{"compound": "SrZnNiO3", "space_group": "#26", "method": "r2SCAN+U", "atomic volume [Å³ per atom]": 12}
{"compound": "Fe6WO12", "space_group": "#148", "method": "r²SCAN", "atomic volume [Å³ per atom]": 10}
{"compound": "PtSb2S4", "space_group": "#130", "method": "r2SCAN+rVV10", "atomic volume [Å³ per atom]": 24}
{"compound": "Zr2Te3F2", "space_group": "P-1", "system": "no spin", "method": "r2SCAN+rVV10", "atomic volume [Å³ per atom]": 26}
{"compound": "RbSc2PS2", "space_group": "P-3m1", "method": "r2SCAN+rVV10", "atomic volume [Å³ per atom]": 22}
{"compound": "In3C2", "space_group": "#2", "method": "r²SCAN", "atomic volume [Å³ per atom]": 20}
{"compound": "Nb8Si", "space_group": "#12", "method": "r²SCAN", "atomic volume [Å³ per atom]": 18}
{"compound": "BaPdO2", "space_group": "#148", "method": "r²SCAN", "atomic volume [Å³ per atom]": 20}
{"compound": "Sn4C", "space_group": "#11", "method": "r²SCAN", "atomic volume [Å³ per atom]": 31}
{"compound": "hexagonal close-packed rhenium", "expt.": "volume 14.71 Å³/atom (diffraction)", "method": "r²SCAN", "atomic volume [Å³ per atom]": 15}
{"compound": "SmNi3Al4O12", "space_group": "#204", "method": "r²SCAN", "atomic volume [Å³ per atom]": 9}
{"compound": "Sr2LaTaO6", "space_group": "#7", "method": "r²SCAN", "atomic volume [Å³ per atom]": 15}
{"compound": "Hf3InN", "space_group": "#63", "method": "r²SCAN", "atomic volume [Å³ per atom]": 18}
{"compound": "CaMgGe2", "space_group": "#63", "method": "r²SCAN", "atomic volume [Å³ per atom]": 23}
{"compound": "Mn2Al3", "space_group": "I4/mmm", "system": "no spin", "method": "r2SCAN+rVV10", "atomic volume [Å³ per atom]": 13}
{"compound": "YIn3O6", "space_group": "#73", "method": "r²SCAN", "atomic volume [Å³ per atom]": 14}
{"compound": "Y2Cu2O5", "space_group": "P42/m", "expt.": "Y2Cu2O5 (Pna21): volume 13.07 Å³/atom (diffraction)", "method": "r2SCAN+U", "atomic volume [Å³ per atom]": 12}
{"compound": "Nb4Mo2AlBi", "space_group": "Pmmm", "method": "r²SCAN", "atomic volume [Å³ per atom]": 18}
{"compound": "Cu4O4TeS", "space_group": "#123", "method": "r2SCAN+rVV10", "atomic volume [Å³ per atom]": 13}
{"compound": "YRu3Te3O18", "space_group": "#155", "method": "r²SCAN", "atomic volume [Å³ per atom]": 14}
{"compound": "Ti2TaFe4Ru2Ge3", "space_group": "I4/mmm", "method": "r²SCAN", "atomic volume [Å³ per atom]": 13}
{"compound": "SrCa2In2N4", "space_group": "#8", "method": "r²SCAN", "atomic volume [Å³ per atom]": 17}
{"compound": "RaRhCuH6", "space_group": "P63/m", "method": "r²SCAN", "atomic volume [Å³ per atom]": 12}
{"compound": "AlReO4", "space_group": "I41md", "method": "r²SCAN", "atomic volume [Å³ per atom]": 10}